First-principles data

1. cinnabar-phase CdTe, under biaxial strain of -1.5% in the (0001) plane: r²SCAN0 (remark: doubtful: the step to a band edge, which was taken from another method's bands, may not hold here) calculated band gap 1.80 eV [measured: unstrained CdTe (F-43m): band gap = 1.56 eV (bulk)]
2. Zr2Si3O10 [C2]: HSE06@PBE calculated band gap 6.81 eV
3. LaNi2As2 [I4/mmm], at 1.5 GPa: PBE calculated band gap 0.00 eV
4. ordered W₀.₂₅Mo₀.₇₅Te₂ [No. 44], -0.5% [100] uniaxial strain: PBE calculated band gap 0.74 eV
5. SnO, sheet: PBEsol calculated band gap 2.99 eV
6. Zn2InGaO5 [P63/mmc], +4.5% biaxial strain in the (0001) plane, other dimensions held: PBE calculated band gap 0.78 eV [measured: unstrained Zn2InGaO5 (P63/mmc): band gap = 3.23 eV (powder, optical gap)]
7. KAgO [No. 139]: rSCAN calculated band gap 1.82 eV
8. InB7N8 [Amm2]: rev-vdW-DF2 calculated band gap 0.93 eV
9. layered LiTiO2 [R-3m], +1.6% uniaxial strain along [1-100]: PBE calculated band gap 0.00 eV
10. ordered Mg₀.₅Zn₀.₅O [No. 160]: PBE0@PBE calculated band gap 4.09 eV [measured: Mg0.5Zn0.5O (alloy): band gap = 4.5 eV (film, metastable solid solution)]
11. AgNbO3 [Cmcm], +1% uniaxial strain along [001]: PBEsol calculated band gap 0.87 eV [measured: unstrained AgNbO3 (phase not stated): band gap = 2.8 eV (approximate)]
12. ordered W₀.₂₅Mo₀.₇₅S₂ [No. 25], under biaxial strain of -1% in the (010) plane: optB86b-vdW calculated band gap 0.90 eV
13. ordered Ge₀.₂₅Si₀.₇₅O₂ [No. 47], under biaxial strain of +0.8% in the (001) plane: HSE06@PBE calculated band gap 5.76 eV
14. Cd2ZnSe3 [I-4m2]: HSE06 calculated band gap 1.77 eV [measured: Cd2ZnSe3 (alloy, P63mc): band gap = 1.99 eV (295 K, photoluminescence)]
15. LiAlHf₂O₆ [No. 25]: HSE06 calculated band gap 3.84 eV
16. NaCu₂ [No. 191]: PBEsol calculated band gap 0.00 eV
17. LaCu₂ [No. 191]: LDA+SOC calculated band gap 0.00 eV
18. α-MnTe [P63/mmc], -3% biaxial strain in the (0001) plane: SCAN calculated band gap 0.27 eV [measured: unstrained MnTe (hexagonal, P63/mmc): optical gap = 1.35 eV (80 K, optical absorption)]
19. InAl2F9 [P4/mmm], at 3 GPa: mBJ calculated band gap 8.68 eV
20. Hf₅GaSn₃ [No. 193], -1% [11̄00] uniaxial strain: PBEsol calculated band gap 0.00 eV
21. ordered Sn₀.₅Ge₀.₅ [No. 12], under biaxial strain of +2.25% in the (001) plane: r2SCAN calculated band gap 0.00 eV
22. W₄Ag [No. 69], under biaxial strain of +2.4% in the (001) plane, other dimensions fixed: PBEsol calculated band gap 0.00 eV
23. NbTi [No. 221]: PBE+SOC calculated band gap 0.00 eV
24. ordered In₀.₅Al₀.₅P [No. 115], +2.4% strain along the [001] axis, no transverse cell relaxation: HSE06@PBE calculated band gap 2.22 eV [measured: In0.5Al0.5P (zincblende random alloy, F-43m): smallest direct gap = 2.6 eV (film, low-temperature optical absorption)]
25. MnPtGa₂ [No. 225], in the unit cell of MnCoGa₂: rSCAN calculated band gap 0.00 eV
26. MnZnO2 [P3m1], +1.5% biaxial strain in the (0001) plane: PBE calculated band gap 0.00 eV
27. Li2N2S3O3 [C2], -1% uniaxial strain along [100]: r²SCAN0+D4 calculated band gap 1.98 eV
28. Cs2Cd2Cl3Br3 [P-6m2]: LDA calculated band gap 2.93 eV
29. CuAl₅ [No. 59], 4.5 GPa: LAK calculated band gap 0.00 eV
30. ordered Cd₀.₅Zn₀.₅S [No. 156], +1% [0001] uniaxial strain: PBEsol calculated band gap 1.18 eV
31. LuCuBiI [No. 156]: HSE06 calculated band gap 0.20 eV
32. ordered Ga₀.₇₅Al₀.₂₅As [No. 6], under biaxial strain of +2% in the (001) plane, other dimensions fixed: HSE06@PBE calculated band gap 1.17 eV [measured: Ga0.75Al0.25As (alloy, F-43m): band gap = 1.81 eV (film, 300 K, direct, reflectivity)]